Simulation summary

TaNbMo2 (space group P2/m) by MACE-MPA-0 (machine-learned potential) → E_f -0.1 eV atom⁻¹
rock-salt MgS (space group Fm-3m, no. 225) by PBE → volume per atom 18 A^3/atom; vs observed: volume = 17.61 Å³/atom (diffraction)
BeTe (space group F-43m, no. 216), +1% strain applied along the [111] axis by PBEsol → CBM effective mass 0.34 mₑ
GaAl2N3 (space group P3m1), -1% biaxial strain in the (0001) plane by PBEsol → a 3.094 Å, lattice constant c 7.686 Å, crystal density 4.318 g cm⁻³, nearest-neighbor distance averaged over all atoms 1.894 Å, smallest first-neighbour distance of aluminum 1.885 Å, longest center-to-vertex distance in the Al coordination polyhedron 1.896 Å
Al2NP (space group R-3m) by PBEsol (remark: without LO-TO splitting) → maximum zone-center phonon frequency (no LO-TO splitting) 488 1/cm
ordered Hf0.5Zr0.5C (space group I41/amd, no. 141) by AM05 → E_f -1.0 eV atom⁻¹
hexagonal La2O2S (space group P-3m1, no. 164) by LDA → hole eff. mass (directional harmonic avg.) 1.350 mₑ
Al3As2Sb (space group I-4m2) by PBEsol → C13 49.10 GPa, C33 94.99 GPa, C44 44.57 GPa, Poisson's ratio νH in the Hill approximation 0.272, theoretical Vickers hardness (Hv, empirical model) 5.274 GPa, longitudinal wave velocity of the polycrystalline aggregate 5.340 km s⁻¹
AlB2-type MgB2 (space group P6/mmm), -1.5% uniaxial strain along [11-20], other dimensions held by RPBE → density of electronic states g(E) within roughly 0.2 eV on either side of the Fermi level 0.234 states/eV per atom, average Fermi velocity 8.323 10⁵ m/s, elastic strain energy 2.927 meV/atom, uniaxial tensile stress (negative in compression) -6.603 GPa
brucite MgH2O2 (space group P-3m1), +2% biaxial strain in the (0001) plane by LDA → volume per atom 8 A^3/atom; vs observed: unstrained MgH2O2 (P-3m1): volume = 8.20 Å³/atom (diffraction)
AlBN2 (space group P3m1, no. 156) by GW (G₀W₀@PBE) → calculated band-gap energy 5.6 eV
wurtzite CSi, +3% (0001) biaxial strain by EDIP (force field) → volume per atom 11 A^3/atom; vs observed: unstrained CSi (P63mc): volume = 10.34 Å³/atom (diffraction)